Formula; Space group; System; lab value; Theory; Remark; Result
monoclinic CuO; -; -; volume 9.85 Å³/atom (diffraction); optB86b-vdW; -; average volume per atom 10.9 A^3/atom
C15 HfV2; Fd-3m; -; bulk modulus 117 GPa (sound velocity); DFT (r2SCAN); -; bulk modulus B 119 GPa
pyrite-type SiAs2; Pa-3; -; SiAs2 (Pbam): formation enthalpy -11.1 kJ/mol (298 K, direct synthesis drop calorimetry); MS2; -; heat of formation 0.01 eV atom⁻¹
orthorhombic Dy2S3; Pnma, orthorhombic; -; a = 7.282, b = 3.878, c = 15.14 Å (295 K, powder X-ray diffraction, on the paper's own axes); PBE0; -; "lattice parameter along the a axis 7.288 Å; lattice parameter b 3.873 Å; c-axis lattice parameter 15.131 Å"
CsCl-type TmAu; Pm-3m, cubic; -; -; BEEF-vdW, with its ensemble's spread; -; heat of formation -0.85 eV atom⁻¹
trigonal MgBr2; P-3m1, trigonal; -; cohesive energy 3.12 eV per atom (heats of formation); DFT (r2SCAN); -; cohesive energy 3.17 eV atom⁻¹
marcasite-type OsAs2; -; -; volume 16.66 Å³/atom (298 K, diffraction); r²SCAN+rVV10; -; average volume per atom 16.9 A^3/atom
NaCl-type NaI; -; -; NaI (Fm-3m): highest zone-centre phonon 115 cm⁻¹ (film, far-infrared transmission); DFT-PBEsol; without LO-TO splitting; top zone-centre optical mode 118 cm⁻¹
monoclinic Tl2Hg3Se4; C2/c, monoclinic; -; optical gap 1.57 eV (at an unstated temperature); HSE06+D3; -; computed direct gap Eg^dir 1.73 eV
tetragonal LaOBr; P4/nmm, tetragonal; -; volume 21.07 Å³/atom (diffraction); rev-vdW-DF2; -; average volume per atom 21.2 A^3/atom
β-Ag8SnSe6; -; -; volume 22.80 Å³/atom (diffraction); AM05; it relaxed far from the starting structure; average volume per atom 22.5 A^3/atom
monoclinic GdCd4O(BO3)3; Cm, monoclinic; -; -; PBE0; -; local spin moment on Gd 6.86 μB
hexagonal Lu; P6_3/mmc, hexagonal; -; shear modulus 27.2 GPa (single crystal, Hill average of measured single-crystal constants), Young's modulus 68.4 GPa (hcp), Poisson's ratio 0.261 (hcp), C11 86.2 GPa (single crystal), C12 32 GPa (hcp, single crystal, 300 K, adiabatic), C13 28 GPa (single crystal); PBE0; -; "shear modulus of a randomly oriented polycrystal 40.3 GPa; isotropic modulus of elasticity E 95.0 GPa; ν_iso 0.178; elastic stiffness coefficient c11 103 GPa; elastic stiffness coefficient c12 34.0 GPa; elastic stiffness coefficient c13 11.3 GPa"
LiIO3; P63; on the r2SCAN structure; band gap 4.0 eV (room-temperature experimental gap); r²SCAN with independent particles and G0W0's gap, where absorption reaches 1 per μm; by direct transitions alone, 0.13 eV above the indirect gap; computed optical band gap 6.40 eV
helvine (Be3Mn4Si3O12S); -; -; -; r²SCAN0; -; local spin moment on Mn 4.15 μB
orthorhombic WTe2; Pmn2_1, orthorhombic; -; -; revPBE+D3; -; magnetization M 0.00 μB/atom
CaNb2O6; Pbcn; on the r2SCAN structure; -; HSE06 with spin-orbit coupling; -; computed band-gap energy 5.33 eV
rutile TiO2; -; -; cohesive energy 6.5805 eV per atom (rutile, 0 K); DFT (r2SCAN); -; cohesive energy 6.76 eV atom⁻¹
wurtzite MgTe; P63mc; -; band gap 3.49 eV (β, wurtzite, direct); r²SCAN0; -; computed band-gap energy 4.39 eV
K2EuGeSe5; P21/c; -; -; vdW-DF-cx; -; local spin moment on Eu 6.71 μB
CuFeS2; I-42d; -; -; vdW-DF2; in its own antiferromagnetic order; magnetization M 0.00 μB/atom
LiSn2As2; R-3m; -; -; rev-vdW-DF2; -; average volume per atom 23.7 A^3/atom
monoclinic Pb2VO2(SeO3)2Cl; P2_1, monoclinic; -; a = 8.333, b = 5.317, c = 10.71 Å (single crystal, 293 K, single-crystal X-ray diffraction, on the paper's own axes); r²SCAN+rVV10; -; "lattice parameter along the a axis 8.291 Å; lattice parameter b 5.270 Å; c-axis lattice parameter 10.634 Å; beta 111.68 degrees"
orthorhombic CaTaO2N; Pmc2_1, orthorhombic; geometry: r2SCAN; CaTaO2N (alloy, Pnma): band gap 2.48 eV (diffuse reflectance); r²SCAN0; -; computed band-gap energy 3.62 eV
gamma-Si3N4; Fd-3m, cubic; -; a = 7.8 Å (γ, powder, X-ray diffraction); r²SCAN+rVV10; -; lattice parameter along the a axis 7.723 Å
tetragonal CaWO4; I4_1/a, tetragonal; -; Debye temperature 349.5 K (tetragonal, 293 K, from elastic constants, Hill average of measured adiabatic single-crystal elastic constants); HSEsol; -; T_Debye 339 K
rock-salt SmS; Fm-3m; 4f electrons in the valence; formation enthalpy -103.2 kcal/mol (298 K); hybrid DFT (HSE06); -; heat of formation -2.36 eV atom⁻¹
γ′-Fe4N; Pm-3m; -; formation enthalpy -11 kJ/mol (298 K); r²SCAN-L; -; heat of formation -0.05 eV atom⁻¹
tetragonal BaTiO3; P4mm; -; formation enthalpy -394.8 kcal/mol; vdW-DF2; -; heat of formation -3.44 eV atom⁻¹
orthorhombic Cs2Ba3(P2O7)2; P2_12_12_1, orthorhombic; -; -; DFT (r2SCAN); -; computed band-gap energy 5.52 eV
diamond (C); -; geometry: r2SCAN; band gap 5.48 eV (diamond, 298 K); G0W0 and the Wannier-Mott model, for the lowest exciton, which may be dark or indirect; estimated for the indirect exciton, with the direct one at 7.53 eV, and with the binding by the Wannier–Mott model; computed optical band gap 5.69 eV
rock-salt AgF; Fm-3m, cubic; -; zone-centre TO phonon 176 cm⁻¹ (low temperature); PBE0; -; zone-center TO phonon frequency 161 cm⁻¹